{"formula": "beta-SnSe", "sg": "Cmcm", "case": "at 0.5 GPa", "xc": "r2SCAN+rVV10", "cell parameter a [Å]": 4.235, "b lattice parameter [Å]": 11.71, "cell parameter along the c axis [Å]": 4.210, "theoretical density [g/cm³]": 6.288, "average nearest-neighbor distance [Å]": 2.702, "smallest first-neighbour distance of selenium [Å]": 2.702, "observed": "SnSe (orthorhombic distorted rock salt, Pnma) at ambient pressure: density = 6.18 g/cm³ (300 K)"}
{"formula": "CaAl2Bi2", "sg": "P6_3/mmc", "xc": "DFT-PBEsol", "elastic stiffness c44 [GPa]": 23.07, "Poisson's ratio νH in the Hill approximation": 0.264, "longitudinal wave velocity of the polycrystalline aggregate [km s⁻¹]": 3.578, "transverse acoustic velocity vT in polycrystalline form [km s⁻¹]": 2.027, "Debye temperature derived from elastic moduli [K]": 216.2}
{"formula": "TiNbN", "sg": "P4/nmm", "xc": "vdW-DF-cx", "V/N [Å³/atom]": 12.6}
{"formula": "ZrHfSe2Te2", "sg": "P2/m", "xc": "r2SCAN+rVV10", "mean bond length between the Hf site and its 6 nearest neighbours [Å]": 2.809}
{"formula": "SrZn5Se6", "sg": "C2/m", "xc": "HSE12", "calculated electronic band gap [eV]": 2.05}
{"formula": "LN-type ZnTiO3", "xc": "rigid-ion Morse (force field)", "total energy minus that of the R-3 configuration in which 25% of pairs are unlike [meV/atom]": -53.42}
{"formula": "SmTi2GaN", "sg": "P4/mmm", "case": "at 3 GPa", "xc": "DFT-PBEsol", "average DOS within approximately ±0.2 eV of the Fermi level [states/eV per atom]": 1.880, "degree of spin polarisation around EF [%]": 64.06, "maximum site-projected spin moment [μB]": 5.273}
{"formula": "Ba3CaPb2O9", "sg": "P-3m1", "xc": "DFT-r2SCAN", "ΔEf [eV per atom]": -2.01}
{"formula": "α-ruthenocene (C10H10Ru)", "case": "+4.5% shear strain between [100] and [001]", "xc": "r2SCAN+D3(BJ)", "direction-averaged hole mass mh (harmonic mean) [m_0]": 5.192, "ΔE vs. the undeformed cell [meV/atom]": 0.482, "σ_shear [GPa]": 0.382}
{"formula": "FeSn2", "sg": "I4/mcm", "case": "-0.8% biaxial strain in the (001) plane", "xc": "r2SCAN+rVV10", "remark": "doubtful", "V/N [Å³/atom]": 18.7, "observed": "unstrained FeSn2 (I4/mcm): volume = 18.92 Å³/atom (295 K, diffraction)"}
{"formula": "Al3SbAs2", "sg": "P-3m1", "case": "P3m1 order with 17% unlike pairs", "xc": "DFT-PBEsol", "ΔEf [eV per atom]": -0.15}
{"formula": "SrMn2Te3", "sg": "P-3m1", "xc": "DFT-PBEsol", "remark": "not the ground state", "net magnetization [μB per atom]": 1.60}
{"formula": "ordered Sn1.5Si1.5C4", "sg": "R3m", "case": "at 6 GPa", "xc": "DFT-HSE06", "calculated electronic band gap [eV]": 0.00}
{"formula": "Co2CuIn4", "sg": "C2/m", "xc": "DFT-r2SCAN", "calculated electronic band gap [eV]": 0.00}
{"formula": "hexagonal La2O2S", "sg": "P-3m1", "case": "+4.5% biaxial strain in the (0001) plane", "xc": "MACE-MPA-0 (machine-learned potential)", "V/N [Å³/atom]": 20.9, "observed": "unstrained La2O2S (P-3m1): volume = 19.70 Å³/atom (diffraction)"}
{"formula": "TiPtGe", "sg": "P4/nmm", "xc": "PET-OMAD-S (machine-learned potential)", "V/N [Å³/atom]": 18.2}
{"formula": "AgCuCdSiSe4", "sg": "I-4", "xc": "DFT-HSE06", "V/N [Å³/atom]": 24.2}
{"formula": "Cd2PbSiP4", "sg": "I-42m", "case": "on the lattice of Cd2PbSiAs4", "xc": "DFT-HSE06", "calculated electronic band gap [eV]": 0.00}
{"formula": "V4GaC2As", "sg": "P-6m2", "xc": "DFT-r2SCAN", "calculated electronic band gap [eV]": 0.00}
{"formula": "Cu2CdSnTe4", "sg": "Pmm2", "xc": "DFT-PBEsol", "theoretical density [g/cm³]": 6.128, "average nearest-neighbor distance [Å]": 2.604, "cell parameter a [Å]": 4.392, "b lattice parameter [Å]": 8.743, "cell parameter along the c axis [Å]": 6.129, "mean bond length between the Te site and its 4 nearest neighbours [Å]": 2.681, "observed": "Cu2CdSnTe4 (stannite, I-42m): density = 6.127 g/cm³ (300 K, X-ray)"}
{"formula": "MnRhNi6", "sg": "Fmmm", "xc": "MACE-MPA-0 (machine-learned potential)", "lowest optical phonon frequency at Γ (imaginary shown as negative) [cm-1]": 121.9}
{"formula": "In2Ga3Al2N7", "sg": "R3m", "xc": "PET-OMat-S (machine-learned potential)", "V/N [Å³/atom]": 12.6}
{"formula": "SrCaPd2Al4Si2", "sg": "C2", "case": "-2.4% biaxial strain in the (100) plane", "xc": "DFT-r2SCAN", "maximum first-shell bond length around calcium [Å]": 3.514, "out-of-plane strain ε⊥ for the (100) orientation [%]": 2.509}
{"formula": "Y2BiTe", "sg": "Imma", "xc": "WC", "average DOS within approximately ±0.4 eV of the Fermi level [states/eV per atom]": 0.419}
{"formula": "NiCu2Sn4", "sg": "C2/m", "xc": "DFT-r2SCAN", "ΔEf [eV per atom]": -0.02}
{"formula": "wurtzite CdS", "sg": "P6_3mc", "xc": "DFT (LDA)", "V/N [Å³/atom]": 24.1, "observed": "volume = 25.12 Å³/atom (diffraction)"}
{"formula": "Ni3Si", "sg": "Pm-3m", "case": "+1% biaxial strain in the (110) plane", "xc": "MS2", "V/N [Å³/atom]": 10.4}
{"formula": "BaYbFe4O7", "sg": "I-4", "xc": "DFT-PBEsol", "ΔEf [eV per atom]": -1.80}
{"formula": "ordered GaSe0.5S0.5", "sg": "Cm", "case": "-3% uniaxial strain along [100]", "xc": "rev-vdW-DF2", "remark": "doubtful: it relaxed to a cell whose proportions differ from the given one's by over 8%", "calculated min. direct gap [eV]": 1.504}
{"formula": "Y2LuScS6", "sg": "C2/m", "xc": "B3LYP", "calculated min. direct gap [eV]": 2.305}
{"formula": "Ag3TeSe3Br", "sg": "R3m", "xc": "DFT (LDA)", "remark": "doubtful: it includes the strain energy of another functional's geometry", "ΔEf [eV per atom]": -0.07}
{"formula": "Rb2TeSeS4", "sg": "P1", "case": "+1.2% uniaxial strain along [001]", "xc": "DFT-PBEsol", "V/N [Å³/atom]": 30.5}